Computed values

Calculations on copper metasilicate (No. 155) with LDA+U yield a largest spin moment on one atom of 0.561 μB.
With r2SCAN+rVV10, we obtain for PbZnSe2 (No. 8) an electron effective mass of 0.18 m_e.
With MACE-MPA-0+D3(BJ) (machine-learned potential), we obtain for ordered Hf0.5Zr0.5GeO4 (No. 82) an elastic constant C44 of 77.62 GPa, a Poisson's ratio (Hill average) of 0.312, a longitudinal speed of sound in a polycrystal of 6.964 km/s, a transverse speed of sound in a polycrystal of 3.642 km/s and an elastic Debye temperature of 553.0 K.
Measurements on unstrained KFeCl3 (Pnma) find a volume of 23.70 Å³/atom (diffraction). With DFT-PBEsol, we obtain for KFeCl3 (No. 62) ((010)-plane biaxial strain: +1.5%) a volume of 22.8 Å³/atom.
Measurements on unstrained TiO2 (P42/mnm) find a volume of 10.39 Å³/atom (300 K, diffraction). With PET-MAD-S 1.6+D3(BJ) (machine-learned potential), we obtain for titanium dioxide (No. 152) (ε_[11-20] = -0.5%, uniaxial) a volume of 19.6 Å³/atom.
Measurements on CdV2P4O14 (P-1) find a volume of 11.79 Å³/atom (diffraction). Calculations on CdV2P4O14 (No. 2) with SevenNet-l3i5 (machine-learned potential) yield a volume of 12.6 Å³/atom.
Calculations on BaHfPt2 (No. 38) with SCAN (remark: doubtful: it includes the strain energy of another functional's geometry) yield a formation energy of -0.78 eV/atom.
Measurements on InAs (wurtzite, P63mc) find a band gap of 0.44 eV (nanostructure, 300 K, polarized photocurrent spectroscopy). Calculations on wurtzite InAs (P63mc) (+3% biaxial strain in the (0001) plane) with DFT (LDA) yield a theoretical band gap of 0.00 eV.
With DFT-PBEsol, we obtain for ordered ScGa0.5Al0.5O3 (No. 187) ((11-20)-plane biaxial strain: -2.4%) a theoretical band gap of 3.37 eV.
Calculations on ordered Si0.75Ge0.25O2 (No. 47) (ε_[100] = +1%, uniaxial) with PET-OMat-S (machine-learned potential) yield an energy relative to the unstrained cell of 1.312 meV/atom and a uniaxial stress, positive in tension of 4.926 GPa.
Calculations on a 2D slab of bismuth telluride with DFT-PBE yield an electron affinity of 4.50 eV.
Calculations on La2FeAlO6 (No. 148) with revPBE (remark: not the ground state) yield a magnetic moment of 0.50 μB/atom.
With rSCAN, we obtain for CaZnFe4O8 (No. 160) (remark: doubtful: it includes the strain energy of another functional's geometry) a formation energy of -1.85 eV/atom.
Calculations on MnFe2Pd2Ni7 (No. 99) with PET-OMat-S (machine-learned potential) yield a formation energy of -0.09 eV/atom.
With PET-MAD-S 1.6 (machine-learned potential), we obtain for ordered NbSe0.5S0.5 (No. 187) a lowest optical phonon at the zone centre (negative if imaginary) of 135.3 cm⁻¹.
With DFT-PBE, we obtain for NbTiCo4 (No. 216) a magnetic moment of 0.12 μB/atom.
Calculations on MnSbS3 (C2/m) with DFT (LDA) yield a volume of 19.6 Å³/atom.
Calculations on a 2D slab of gallium telluride with DFT-PBEsol yield a theoretical band gap of 1.52 eV.
Calculations on MoW3 (P2/m) with DFT-PBE yield a volume of 16.1 Å³/atom.
Experiment gives HfO2 (P21/c) a highest zone-centre phonon of 773 cm⁻¹ (Raman scattering). Calculations on hafnium oxide (No. 61) with DFT-PBE (remark: without LO-TO splitting) yield a highest zone-center phonon of 767 cm-1.
Calculations on ZnGeN2 (P3m1) with DFT (LDA) yield a formation energy of -0.50 eV/atom.
Calculations on Cd5HgSe3Te3 (No. 8) (ε_[100] = -0.5%, uniaxial) with DFT-r2SCAN yield a volume of 32.1 Å³/atom.
Calculations on PbSnSTe (No. 25) with DFT-r2SCAN yield a theoretical band gap of 0.00 eV.
With DFT-r2SCAN, we obtain for ordered Ga0.5Al0.5Bi (No. 156) (remark: doubtful: it includes the strain energy of another functional's geometry) a formation energy of -0.01 eV/atom.